{"formula": "Sn3Ge2", "sg": "Cm", "case": "sheared by +1.2% between the [100] and [010] axes", "xc": "DFT (LDA)", "density of states within about 0.2 eV of the Fermi level [states/eV per atom]": 0.427}
{"formula": "NiAs-type niobium(II) sulfide", "case": "at 5 gigapascals", "xc": "MVS", "density of states within about 0.2 eV of the Fermi level [states/eV per atom]": 0.648, "mean Fermi velocity [10⁵ m/s]": 5.393}
{"formula": "Lu6As3Sb2Bi", "sg": "C2/m", "xc": "DFT-r2SCAN", "volume [Å³/atom]": 25.7}
{"formula": "In6N4PAs", "sg": "P3m1", "case": "+1% equibiaxial strain in (0001)", "xc": "DFT-r2SCAN", "lattice constant a [Å]": 3.777, "lattice constant c [Å]": 18.64, "density [g/cm³]": 6.133, "mean distance to the nearest neighbour [Å]": 2.239, "shortest distance from P to its first shell of neighbours [Å]": 2.444, "longest distance from P to its first shell of neighbours [Å]": 2.569}
{"formula": "CS14", "sg": "R-3m", "case": "at 2 gigapascals", "xc": "HSE06+D3", "remark": "doubtful", "mean electron effective mass [m_e]": 1.48}
{"formula": "BaSr4La4", "sg": "I4/mmm", "xc": "DFT-PBEsol", "formation energy [eV/atom]": 0.19}
{"formula": "Gd2Ag2In", "sg": "P4/mbm", "xc": "DFT-PBEsol", "transverse speed of sound in a polycrystal [km/s]": 1.775, "elastic Debye temperature [K]": 206.4}
{"formula": "VNi3Se4", "sg": "Ima2", "xc": "DFT-PBEsol", "net magnetic moment [μB/atom]": 0.06}
{"formula": "BaAg2SiSe2Te2", "sg": "Fmm2", "xc": "DFT-PBEsol", "volume [Å³/atom]": 27.9}
{"formula": "Ti2CoPt2Si4", "sg": "P-3m1", "xc": "MACE-MPA-0 (machine-learned potential)", "shear modulus (Hill average) [GPa]": 45.88, "Young's modulus (Hill average) [GPa]": 126.3, "elastic constant C11 [GPa]": 232.6, "elastic constant C12 [GPa]": 133.7, "elastic constant C13 [GPa]": 143.4, "elastic constant C33 [GPa]": 228.1}
{"formula": "Sn9Ge3Si8", "sg": "C2", "case": "-1% strain applied along the [001] axis", "xc": "DFT-PBEsol", "calculated band gap [eV]": 0.00}
{"formula": "MoCo", "sg": "Pnma", "xc": "DFT-PBEsol", "elastic Debye temperature [K]": 469.9}
{"formula": "TlMgSbBr6", "sg": "P-31c", "xc": "DFT-HSE06", "calculated band gap [eV]": 3.40}
{"formula": "paraelectric lithium metaniobate", "xc": "SevenNet-l3i5 (machine-learned potential)", "volume [Å³/atom]": 11.1, "measured": "volume 10.29 Å³/atom (diffraction)"}
{"formula": "RbIrS2", "sg": "P-3m1", "xc": "WC", "hole mass (harmonic mean over directions) [m_e]": 0.918}
{"formula": "Co3NiAl4", "sg": "Im-3m", "case": "on the lattice of Co3PtAl4", "xc": "DFT-PBEsol", "mean distance to the nearest neighbour [Å]": 2.508, "mean distance from the Ni site to its 8 nearest neighbours [Å]": 2.508}